First-principles data

formula  space group  case  functional  volume per atom [Å³ per atom]  experiment
AgAlTiTe4  I-4, no. 82  -  DFT (PBEsol)  30.8  -
HfTiNbSn  P4mm  -1.6% biaxial strain in the (001) plane  r²SCAN+SOC  19.2  -
HfPdAg  I4mm, no. 107  -  DFT (PBEsol)  17.1  -
NaGaGeSe4  I-4, no. 82  -  MACE-MPA-0 (machine-learned potential)  27.6  -
Pt4Ni3  R3, no. 146  collinear AFM, moments changing sign from one (0001) plane to the next  DFT (PBEsol)  13.2  -
In3GaAs2Sb2  Pmm2, no. 25  biaxially strained by +1.5% in the (001) plane  PET-OMat-S (machine-learned potential)  31.8  -
Ni2AuIn  P4/mmm  -  MACE-MPA-0 (machine-learned potential)  14.9  -
CH3BCl5NSi  P21/m, no. 11  -  r²SCAN+D3(BJ)  17.9  volume = 18.13 Å³/atom (100 K, diffraction)
PdNi3B2  Fmm2  +1% uniaxial strain along [100]  BEEF-vdW  9.8  -
Al4SnC2Se  P-6m2  -  optB86b-vdW  14.2  -
C4H5N3Te  P-1, no. 2  -  rVV10  11.5  -
C6H8FNS2  P41, no. 76  -  r²SCAN+D3(BJ)-ATM  9.9  -
BaF2  P63/mmc  at 12 GPa  DFT-LDA  13.9  BaF2 (Fm-3m) at ambient pressure: volume = 19.86 Å³/atom (diffraction)
NaAs3O4I2  Amm2, no. 38  at p = 8 GPa  HSE06 hybrid DFT  15.4  -
CoPd2IrGe8  C2, no. 5  at p = 6 GPa  PET-OMAD-S (machine-learned potential)  15.4  -
ZnO  R3m, no. 160  biaxially strained by -3% in the (10-10) plane  HSE06 hybrid DFT  11.7  unstrained ZnO (P63mc): volume = 11.80 Å³/atom (diffraction)
NiRh7Pd2  C2, no. 5  biaxially strained by -0.8% in the (001) plane  PET-OMat-S (machine-learned potential)  13.9  -
2H delafossite AgAlO2  -  -  WC  11.1  volume = 11.09 Å³/atom (diffraction)
Ti2PdNiSi4  Pm, no. 6  -  DFT (PBEsol)  13.4  -
IrCuZnGa  I-4m2  -  r2SCAN meta-GGA  13.3  -
Ca4PS2Cl  I4/mmm, no. 139  -  PET-OMAD-S (machine-learned potential)  23.0  -
hexagonal Ta2N  P-31m, no. 162  +1.2% uniaxial strain parallel to [1-100]  DFT (PBEsol)  13.2  -
NbP2  C2/m, no. 12  biaxially strained by +2% in the (001) plane  DFT (PBEsol)  16.0  -
Nb2Ti2BiSb  I4mm, no. 107  -  PET-MAD-S 1.6 (machine-learned potential)  20.7  -
Ni3Te4  C2/m, no. 12  -  DFT (PBEsol)  19.6  -
Na2Zn2GeSn  P-6m2  -  LDA+U  19.7  -
ordered Mo0.5W0.5N2  P-6m2, no. 187  biaxially strained by +1% in the (11-20) plane  r2SCAN meta-GGA  9.7  -
GaAl2Bi3  P3m1  -  DFT (PBEsol)  31.9  -
HgB2C8N8  P-3m1  -  r²SCAN+D3(BJ)  16.3  -
SrI2  R-3m, no. 166  -  BEEF-vdW  50.6  SrI2 (Pbca): volume = 41.45 Å³/atom (diffraction)
NiIn2SnO6  R3, no. 146  -  DFT (PBEsol)  11.8  -
LiYBr4  P2/m  -  PET-OMAD-S+D3(BJ) (machine-learned potential)  26.8  -